Simulation summary

[optB88-vdW] SnPbSTe in No. 123 (remark: without LO-TO splitting): highest Γ-point phonon frequency = 92 1/cm
[GGA-PBEsol] MoWO6 in No. 11 (remark: without LO-TO splitting): highest Γ-point phonon frequency = 1020 1/cm
[SevenNet-l3i5 (machine-learned potential)] CuAl in No. 187 (remark: without LO-TO splitting): highest Γ-point phonon frequency = 299 1/cm
[GGA-PBE] MgGeNBi in No. 156 (remark: without LO-TO splitting): highest Γ-point phonon frequency = 581 1/cm
[PBE+D3] SnSSe in P2/m (remark: without LO-TO splitting): highest Γ-point phonon frequency = 298 1/cm
[SevenNet-l3i5 (machine-learned potential)] In2BiF in P4/nmm (remark: without LO-TO splitting): highest Γ-point phonon frequency = 191 1/cm
[GGA-PBE] cubic SnK2Cl6, (001) biaxial strain, ε = +0.75% (remark: without LO-TO splitting): highest Γ-point phonon frequency = 293 1/cm [experiment: unstrained SnK2Cl6 (Fm-3m): highest zone-centre phonon = 322 cm⁻¹ (powder, Raman spectroscopy)]
[GGA-PBEsol] RuTi in No. 221, lattice fixed to that of TiFe (remark: without LO-TO splitting): highest Γ-point phonon frequency = 304 1/cm